Computed values

We ran DFT (PBEsol) on the (010) surface of Hf2ZrCN2 (Imm2) (9.1 Å film) and found that its near-Fermi-level density of states (DOS, window half-width ≈ 0.2 eV) is 0.216 states/eV per atom. We ran PET-OMat-S (machine-learned potential) on Ti2TaNi2PdGe3 (Amm2) and found that its modulus of rigidity (Hill average) is 67.85 GPa, its aggregate Young's modulus Y (VRH) is 178.7 GPa, its highest zone-center phonon frequency of the computed cell is 280.1 cm-1, its ΔE_mix vs. Amm2 Ti2TaPd3Ge3 and Amm2 Ti2TaNi3Ge3 is -1.64 meV atom⁻¹, its Hill-averaged Poisson ratio is 0.317 and its polycrystalline P-wave velocity is 5.303 km/s. When a neutral lanthanum-on-iron antisite defect in filled skutterudite LaFe4P12 (34-site supercell) is calculated with DFT (PBEsol), the average outward relaxation of the first-neighbor shell around the defect is 0.394 Å and the maximum atomic displacement in the host lattice is 0.967 Å. We ran DFT (PBE) on a (010)-oriented slab of B2 Fe1 Ni1 (~7 Å thick, indexed on the ordered crystal's axes, outermost Fe replaced by Co) and found that its computed E_gap is 0.0 eV. We ran DFT (PBE) on Cr1 H1 Ti1 (Amm2, no. 38) and found that its near-Fermi-level density of states (DOS, window half-width ≈ 0.2 eV) is 0.766 states/eV per atom and its average electron speed at the Fermi level is 3.478 10⁵ m/s. When a 2D sheet of Bi1 Sb1 Se3 (R3m, no. 160) (3 layers thick) is calculated with PBE+D3(BJ) (remark: doubtful), the ionisation energy is 5.3 eV. Measurements on bulk SnTe (Fm-3m) find a band gap of 0.18 eV. When a (001) slab of β-tin monotelluride (thickness t = 12.6 Å) is calculated with r2SCAN meta-GGA (remark: doubtful: the k-points may have missed a band edge, or a crossing of bands), the computed direct band gap is 0.847 eV. When Y2Sc2AlInN6 (C2) is calculated with PBE0, the computed E_gap is 2.9 eV. When the (11-20) surface of In3GaN3As (P3m1) (7.1 Å film) is calculated with HSE06 hybrid DFT, the computed E_gap is 0.2 eV. When CdS (P63mc) is measured, the electron affinity is 4.5 eV. When a (11-20) slab of greenockite (cadmium(II) sulfide) (thickness t = 8.4 Å) is calculated with HSE06 hybrid DFT, the EA is 3.9 eV. We ran revPBE+D3 on the (11-20) surface of CdZnSeTe (R3m) (10.9 Å film) (remark: doubtful: it includes the strain energy of another functional's geometry) and found that its surface energy per unit area is 0.5 J m-2. We ran DFT (PBEsol) on the (110) surface of Fe2CoNi (Pmmm) (8.1 Å film) and found that its net magnetic moment μ is 1.9 μB/atom. When a sheet of Ga2SeS (R3m) (2 layers) is calculated with DFT-LDA (remark: doubtful), the EA is 4.5 eV. Measurements on GeO2 (P42/mnm) find a band gap of 4.68 eV (rutile, 10 K, optical absorption). We ran RPBE on rutile germanium oxide and found that its computed direct band gap is 1.966 eV. Measurements on bulk SiC (3C, F-43m) find a smallest direct gap of 6.0 eV (298 K). When the (10-10) surface of 4H-SiC (P63mc) (10.7 Å film, hydrogen-capped) is calculated with PBE+D4, the computed direct band gap is 2.787 eV. When a neutral tellurium vacancy in Ag1 Bi1 Se1 Te1 (R3m, no. 160) (28-atom cell, chemical potentials of the pure elements) is calculated with DFT-LDA, the E_f is 1.5 eV. When a neutral As vacancy in K2GeAs2 (Ibam) (30-atom cell, from the pure elements) is calculated with PET-OMat-S (machine-learned potential), the E_f is 1.2 eV. We ran DFT (PBE) on platinum at the ruthenium position in Au4 Ru1 (R-3m, no. 166) (+1.5% (0001) biaxial strain ({111} of the parent cubic lattice), 14.3% Pt-doped) and found that its a is 2.916 Å, its unit cell dimension c is 35.37 Å, its average bond length at the dopant site (12 nearest neighbors) is 2.934 Å and its lattice volume change on a per-atom basis is 0.203 %. We ran MACE-MPA-0 (machine-learned potential) on a 2D sheet of S1 Se1 W1 (P-3m1, no. 164) (1 layer thick) (remark: doubtful: it includes the strain energy of another functional's geometry) and found that its E_f is -0.7 eV per atom. When Mo1 N4 Nb2 Ti1 (P-3m1, no. 164) is calculated with vdW-DF-cx, the near-Fermi-level density of states (DOS, window half-width ≈ 0.4 eV) is 0.380 states/eV per atom. When Be3 O4 Zn1 (Amm2, no. 38) is calculated with DFT (PBE), the bulk elastic modulus is 167 GPa. We ran PBE+D3(BJ) on phosphorus at the oxygen position (next to 3 W) in O4 V1 W1 (P-6m2, no. 187) (1 out of 16) and found that its ΔE_sub is 4.2 eV. When body-centered cubic tantalum metal is calculated with DFT (PBE), the near-Fermi-level density of states (DOS, window half-width ≈ 0.4 eV) is 1.299 states/eV per atom. We ran DFT (PBE) on As1 Bi1 Hf4 Pb4 Sr4 (P1, no. 1) and found that its near-Fermi-level density of states (DOS, window half-width ≈ 0.4 eV) is 0.657 states/eV per atom and its ΔE_mix vs. Cc Sr2Hf2Pb2Bi and Cc Sr2Hf2Pb2As is -6.441 meV atom⁻¹.